Within PBE, titanium orthosilicate (TiSiO₄) (space group F4̄3m) is found to have a shear modulus (Hill average) of 25.74 GPa, a Young's modulus (Hill average) of 71.68 GPa, a Poisson's ratio (Hill average) of 0.393, a longitudinal speed of sound in a polycrystal of 8.869 km/s and a transverse speed of sound in a polycrystal of 3.731 km/s. Within PET-OMAD-S (machine-learned potential), TaHfC2 (space group P-6m2) is found to have a shear modulus (Hill average) of 155.9 GPa, a Young's modulus (Hill average) of 390.8 GPa, an elastic constant C11 of 482.5 GPa, an elastic constant C12 of 139.2 GPa, an elastic constant C13 of 181.2 GPa and an elastic constant C33 of 411.9 GPa. As measured, TaHfC2 (alloy, Fm-3m) has a Young's modulus of 523.8 GPa. Within GFN1-xTB (tight binding), nevskite (bismuth monoselenide) is found to have a shear modulus (Hill average) of 19.91 GPa, a Young's modulus (Hill average) of 53.87 GPa, an elastic constant C11 of 96.67 GPa, an elastic constant C12 of 46.48 GPa, an elastic constant C13 of 50.48 GPa and an elastic constant C33 of 68.82 GPa. ZrNb₄VN₆ (space group P3m1) was studied in PET-OMat-S (machine-learned potential), where its shear modulus (Hill average) equals 89.04 GPa, its Young's modulus (Hill average) equals 238.7 GPa, its elastic constant C11 equals 337.2 GPa, its elastic constant C12 equals 186.3 GPa, its elastic constant C13 equals 211.5 GPa and its elastic constant C33 equals 353.5 GPa. FeCo₆Pt₇ (space group P4/mmm) was studied in MACE-MPA-0 (machine-learned potential), where its shear modulus (Hill average) equals 108.5 GPa, its Young's modulus (Hill average) equals 281.7 GPa, its elastic constant C11 equals 423.4 GPa, its elastic constant C12 equals 111.0 GPa, its elastic constant C13 equals 181.7 GPa and its elastic constant C33 equals 306.2 GPa. Fe₃Ni (space group Pm3̄m) (using the Fe₃Pd cell parameters) was studied in SevenNet-l3i5 (machine-learned potential), where its shear modulus (Hill average) equals 37.81 GPa, its Young's modulus (Hill average) equals 99.11 GPa, its elastic constant C11 equals 112.8 GPa, its elastic constant C12 equals 74.51 GPa, its elastic constant C44 equals 59.41 GPa and its Poisson's ratio (Hill average) equals 0.311. Within GFN1-xTB (tight binding), Ge (space group P43212) is found to have a shear modulus (Hill average) of 38.37 GPa, a Young's modulus (Hill average) of 94.62 GPa, an energy relative to the P63/mmc structure of 145.0 meV/atom, a Poisson's ratio (Hill average) of 0.233 and a Vickers hardness (empirical estimate) of 5.793 GPa. In the lab, Ge (Fd-3m) shows a shear modulus of 54.5 GPa (isotropic aggregate from single-crystal elastic constants), a Young's modulus of 133 GPa (single crystal, 298 K, whisker, along its axis), a Poisson's ratio of 0.207 (isotropic average of measured elastic constants) and a microindentation hardness of 800 kgf/mm² (single crystal). Hf₂CN (space group P4/mmm) (using the Ti₂CN cell parameters) was studied in SevenNet-l3i5 (machine-learned potential), where its shear modulus (Hill average) equals 254.8 GPa, its Young's modulus (Hill average) equals 661.6 GPa, its elastic constant C11 equals 866.0 GPa, its elastic constant C12 equals 522.8 GPa, its elastic constant C13 equals 233.3 GPa and its elastic constant C33 equals 1207 GPa. CSi₇ (space group Pmm2) was studied in r2SCAN, where its shear modulus (Hill average) equals 79.30 GPa, its Young's modulus (Hill average) equals 191.5 GPa, its Poisson's ratio (Hill average) equals 0.208, its Vickers hardness (empirical estimate) equals 11.97 GPa, its longitudinal speed of sound in a polycrystal equals 9.266 km/s and its transverse speed of sound in a polycrystal equals 5.628 km/s. Mn₂CoNi₅ (space group Pmmm) was studied in PET-OMat-S (machine-learned potential), where its shear modulus (Hill average) equals 87.33 GPa, its Young's modulus (Hill average) equals 223.5 GPa, its Poisson's ratio (Hill average) equals 0.280, its longitudinal speed of sound in a polycrystal equals 5.779 km/s, its transverse speed of sound in a polycrystal equals 3.196 km/s and its elastic Debye temperature equals 473.5 K. Within MACE-MPA-0 (machine-learned potential), L12 Ni₃Fe (space group Pm3̄m) is found to have a shear modulus (Hill average) of 103.2 GPa, a Young's modulus (Hill average) of 266.4 GPa, an elastic constant C11 of 307.8 GPa, an elastic constant C12 of 164.3 GPa and an elastic constant C44 of 131.7 GPa. Experiment gives it a C11 of 246 GPa (298 K), a C12 of 148 GPa (298 K) and a C44 of 124 GPa (298 K). In₂Al₂PSb₃ (space group R3m) was studied in PET-OMAD-S (machine-learned potential), where its shear modulus (Hill average) equals 21.75 GPa, its Young's modulus (Hill average) equals 57.02 GPa, its elastic constant C11 equals 79.71 GPa, its elastic constant C12 equals 33.65 GPa, its elastic constant C13 equals 32.00 GPa and its elastic constant C33 equals 98.28 GPa.